DFT (r2SCAN) predicts that La$_5$AgS$_8$ in No. 216 has a volume of 30 Å³/atom.

rVV10 predicts that Sn$_3$O$_2$I$_2$ in No. 12 has an energy of formation of -1.0 eV/atom.

r2SCAN+SOC predicts that Ge$_5$C$_3$ in No. 8 (under biaxial strain of +2% in the (001) plane, other dimensions fixed) has a density of states within about 0.2 eV of the Fermi level of 0.084 states/eV per atom.

LDA (VWN) predicts that ZrNiCuAl in No. 186 has a density of states within about 0.2 eV of the Fermi level of 0.611 states/eV per atom.

DFT (r2SCAN) gives OsHI$_6$ in No. 12 (pressurized to 2 GPa) a density of states within about 0.4 eV of the Fermi level of 0.877 states/eV per atom.

hybrid DFT (HSE06) predicts that TiTaNb$_2$Ge$_2$ in No. 99 has a volume of 17 Å³/atom.

DFT (r2SCAN) gives CsNaOsO$_4$ in No. 82 (-1.5% (100) biaxial strain) an energy relative to the unstrained cell of 1.060 meV/atom and a mean in-plane stress, positive in tension of -0.491 GPa.

DFT (r2SCAN) gives LaPtCu$_4$ in No. 187 (in the SrPtCu$_4$ lattice) a phonon-limited resistivity at 300 K of 22 μΩ cm.

DFT (r2SCAN) predicts that Mg$_3$CdS$_4$ in No. 215 (uniaxially strained by -1.5% along [001]) has an energy relative to the unstrained cell of 0.506 meV/atom and a uniaxial stress, positive in tension of -0.434 GPa.

DFT (r2SCAN) predicts that K$_2$TiH$_6$ in No. 189 has a lowest optical phonon at the zone centre (negative if imaginary) of 89.43 cm⁻¹, a mean electronic relative permittivity of 4.007, a long-wavelength refractive index (mean over directions) of 2.002 and a birefringence (extraordinary less ordinary index) of 0.360.

mBEEF gives W$_3$Cr$_5$ in No. 123 (in the V$_3$Cr$_5$ lattice) a density of states within about 0.2 eV of the Fermi level of 0.526 states/eV per atom.

WC predicts that chalcopyrite magnesium silicon phosphide has a calculated band gap of 1.3 eV. Experiment gives MgSiP2 (I-42d) a band gap of 2.34 eV (chalcopyrite, UV-vis-NIR transmittance).

DFT (r2SCAN) predicts that Ga2S2Te in I41md (+0.75% biaxial strain in the (110) plane) has an energy relative to the unstrained cell of 0.526 meV/atom and a mean in-plane stress, positive in tension of 0.428 GPa.

PET-OMat-S (machine-learned potential) gives Zr$_2$HfGa$_5$ in No. 107 (remark: doubtful: the cell is unstable against strain in DFT) a bulk modulus of 102 GPa.

DFT-PBEsol predicts that CdNiOS in No. 129 has a volume of 15 Å³/atom.

PET-OMat-S (machine-learned potential) predicts that CdZn$_2$Se$_3$ in No. 157 has a mean lattice thermal conductivity at 300 K of 5.189 W/(m K), a lattice thermal conductivity across the c axis at 300 K of 5.150 W/(m K), a lattice thermal conductivity along the c axis at 300 K of 5.269 W/(m K) and a mean lattice thermal conductivity at 300 K with a single isotope of each element of 5.295 W/(m K).